1. 1T-TiTe2, Sb_{Ti}, 1/9 substitution: r2SCAN+D3(BJ)-ATM near-Fermi-level density of states (DOS, window half-width ≈ 0.4 eV) 0.423 states/eV per atom
2. K2B4BiPO12 (P-1): PBEsol me* 1.62 mₑ
3. Ag2CuAl2(10-11) surface (R-3m), d_slab = 7.4 Å: HSE06 workfunction 4.1 eV
4. kagome-staircase Ni3V2O8: SCAN0 calculated largest spacing between adjacent energy levels near the Fermi level 4.771 eV, calculated gap between the highest occupied and lowest unoccupied levels 4.771 eV, largest single-site spin moment (m_max) 1.751 μB; vs experiment: band gap = 2.35 eV (Kagome staircase, commensurate antiferromagnetic state, single crystal, 1.6 K, optical absorption), ordered moment = 2.4 μB (single crystal, for Ni, 0.1 K, single-crystal neutron diffraction)
5. InCrO3(100) surface (Pnma), d_slab = 5.4 Å: r2SCAN (remark: not the ground state) net magnetization 0.6 μ_B/atom
6. LaRhAl5 (P4/mmm), Ga_{Al} (3-fold site), 1/20 substitution: r2SCAN substitution energy 0.0 eV
7. Mg2ScTaO6 (R3), Ti_{Sc}, 1/4 substitution: r2SCAN+rVV10 total spin moment per cell 1 μB, largest single-site spin moment (m_max) 0.829 μB
8. NbMo8(110) surface (I4/mmm), d_slab = 13.3 Å: r2SCAN E_surf 3.0 J/m2
9. Mg2Zn3S4Se (I-4m2), (100) surface, 7.8 Å film: HSE06 E_surf 0.5 J/m2
10. Ag3Br2Cl3 (Cm): HSE06 near-Fermi-level density of states (DOS, window half-width ≈ 0.4 eV) 0.257 states/eV per atom
11. LaIrAl2 (Cmcm): optB88-vdW (remark: doubtful: it includes the strain energy of another functional's geometry) enthalpy of formation -0.8 eV per atom
12. MoCr8, (101) film, about 8 Å thick ({310} on the underlying cubic axes), with V for the outermost Cr: r2SCAN workfunction 3.9 eV
13. Y2NiAs2(11-20) surface (P6_3/mmc), d_slab = 6.1 Å: r2SCAN VBM depth below vacuum 3.9 eV
14. Y3MoO6 (R-3), W_{Mo} (site 2 of 2), 1/4 substitution: r2SCAN (remark: doubtful: the cells may be in different spin or electronic states, so their differences needn't come from the stated change) total spin moment per cell 6 μB
15. MnCoSi2 (C2/m): HSE06 calculated electronic band gap 0.0 eV
16. Ag4CuAl3(110) surface (P2/m), d_slab = 4.9 Å: r2SCAN workfunction 4.5 eV